First-principles data

crystal; space group; theory; remark; result; observed
rock-salt SrTe; Fm-3m; HSE06 hybrid DFT; -; "calculated minimum direct energy gap 3.26 eV; calculated band gap including spin-orbit coupling 2.14 eV; calculated minimum direct band gap with spin-orbit coupling 3.00 eV"; smallest direct gap 3.6 eV (optical spectroscopy)
Mn2O3 (manganese oxide); #148; HSE06 hybrid DFT; -; calculated minimum direct energy gap 1.38 eV; Mn2O3 (ζ, perovskite, P-1): band gap 0.45 eV (direct)
Rb3Tb2YO6 (rubidium terbium yttrium oxide); #12; r2SCAN meta-GGA; 4f levels left out; calculated minimum direct energy gap 4.15 eV; -
zinc-blende AlAs; -; GW (G₀W₀@r2SCAN); -; "calculated minimum direct energy gap 3.22 eV; Z factor at the valence band edge 0.78; quasiparticle weight at the conduction band minimum 0.80; calculated band gap including spin-orbit coupling 2.42 eV; calculated minimum direct band gap with spin-orbit coupling 3.12 eV"; smallest direct gap 3.0 eV (zincblende), band gap 2.17 eV (300 K, indirect)
Br6 Np1 Se4; #2; HSE06 hybrid DFT; -; calculated minimum direct energy gap 1.55 eV; -
Ba2AuF6 (barium gold fluoride); #64; HSE06 hybrid DFT; -; "calculated minimum direct energy gap 4.22 eV; calculated band gap including spin-orbit coupling 2.61 eV"; -
C11H14N2O5; P-1; r2SCAN+rVV10; -; calculated minimum direct energy gap 2.54 eV; -
ordered Ba0.5Ca0.5Br2; #13; HSE06 hybrid DFT; -; "calculated minimum direct energy gap 5.74 eV; calculated band gap including spin-orbit coupling 5.59 eV; calculated minimum direct band gap with spin-orbit coupling 5.59 eV"; -
C26H34N2O4; #1; HSE06 hybrid DFT; -; "calculated minimum direct energy gap 5.64 eV; calculated band gap including spin-orbit coupling 5.63 eV"; -
Na3AgZr2Se6; C2/m; HSE06 hybrid DFT; -; "calculated minimum direct energy gap 1.74 eV; calculated band gap including spin-orbit coupling 1.73 eV"; -
LaAlO3 (lanthanum aluminum oxide); #74; GW (G₀W₀@r2SCAN); -; "calculated minimum direct energy gap 5.75 eV; Z factor at the valence band edge 0.78; quasiparticle weight at the conduction band minimum 0.84; calculated band gap including spin-orbit coupling 5.72 eV; calculated minimum direct band gap with spin-orbit coupling 5.72 eV"; "LaAlO3 (R-3c): band gap 5.6 eV (single crystal, optical measurement); LaAlO3 (amorphous): band gap 5.6 eV"
SmZn3P3; P63/mmc; HSE06 hybrid DFT; 4f levels left out; calculated minimum direct energy gap 1.79 eV; -
Sr3La2UN6 (strontium lanthanum uranium nitride); #12; HSE06 hybrid DFT; -; "calculated minimum direct energy gap 2.14 eV; calculated band gap including spin-orbit coupling 1.95 eV; calculated minimum direct band gap with spin-orbit coupling 1.98 eV"; -
C4H10CaN2O5; #2; HSE06 hybrid DFT; -; "calculated minimum direct energy gap 6.38 eV; calculated band gap including spin-orbit coupling 6.30 eV"; -
TlBiCoCl6; P312; r2SCAN+U+rVV10; -; "calculated minimum direct energy gap 2.97 eV; calculated band gap including spin-orbit coupling 2.53 eV"; -
LiGa2SnBr5 (lithium gallium tin bromide); #36; r2SCAN+rVV10; -; "calculated minimum direct energy gap 2.47 eV; calculated band gap including spin-orbit coupling 2.41 eV"; -
At2 Sn1 Sr3; #71; HSE06 hybrid DFT; -; "calculated minimum direct energy gap 0.33 eV; calculated band gap including spin-orbit coupling 0.29 eV; calculated minimum direct band gap with spin-orbit coupling 0.29 eV"; -
Ba3 O6 Te1; #225; HSE06 hybrid DFT; -; "calculated minimum direct energy gap 5.35 eV; calculated band gap including spin-orbit coupling 5.35 eV; calculated minimum direct band gap with spin-orbit coupling 5.35 eV"; -
F1 O3 Tc1; #14; HSE06 hybrid DFT; -; "calculated minimum direct energy gap 3.98 eV; calculated band gap including spin-orbit coupling 3.87 eV"; -
FeAl2O4; I41/amd; GW (G₀W₀@r2SCAN); -; "calculated minimum direct energy gap 3.60 eV; calculated band gap including spin-orbit coupling 3.35 eV; Z factor at the valence band edge 0.71; quasiparticle weight at the conduction band minimum 0.84"; -
Rb2SrPbCl6; P21/c; HSE06 hybrid DFT; -; "calculated minimum direct energy gap 5.46 eV; calculated band gap including spin-orbit coupling 4.54 eV; calculated minimum direct band gap with spin-orbit coupling 4.59 eV"; -
C2 F5 La1 N4 Sr3; #8; HSE06 hybrid DFT; -; "calculated minimum direct energy gap 5.65 eV; calculated band gap including spin-orbit coupling 5.46 eV"; -
AuInS (gold indium sulfide); #14; HSE06 hybrid DFT; -; "calculated minimum direct energy gap 1.51 eV; calculated band gap including spin-orbit coupling 1.37 eV; calculated minimum direct band gap with spin-orbit coupling 1.55 eV"; -
Li2S (lithium sulfide); #62; HSE06 hybrid DFT; -; "calculated minimum direct energy gap 5.18 eV; calculated band gap including spin-orbit coupling 4.93 eV"; -